DFT results

yttrium(III) oxide (R3m) | r²SCAN+SOC | volume: 15.2 Å³/atom; vs measured: Y2O3 (Ia-3): volume 14.89 Å³/atom (diffraction)
ordered Ta0.5Nb0.5N (P3m1) | PET-MAD-S 1.6 (machine-learned potential) | bulk modulus: 239 GPa
HfZrCl8 (P2), +2% biaxial strain in the (100) plane, other dimensions held | DFT (LDA) | energy relative to the unstrained cell: 2.343 meV/atom | mean in-plane stress, positive in tension: 0.692 GPa
FeB-type hafnium monosilicide, -1% [100] uniaxial strain | rev-vdW-DF2 | density of states within about 0.2 eV of the Fermi level: 0.212 states/eV per atom | energy relative to the unstrained cell: 1.022 meV/atom | uniaxial stress, positive in tension: -1.857 GPa
tungsten monocarbide (P6_3mc) | DFT-PBE | density of states within about 0.4 eV of the Fermi level: 0.506 states/eV per atom
TiBrCl (P4/nmm) | PET-OMat-S (machine-learned potential) (remark: without LO-TO splitting) | highest zone-center phonon frequency: 221 cm-1
Sc2InN3 (C2/m), C2/m atomic arrangement with 44% mixed pairs | DFT (r2SCAN) | formation energy: -1.43 eV/atom
HfPtS4 (P2/m) | GW (G0W0@PBE) (remark: doubtful: the step to a band edge, which was taken from another method's bands, may not hold here) | calculated band gap: 1.36 eV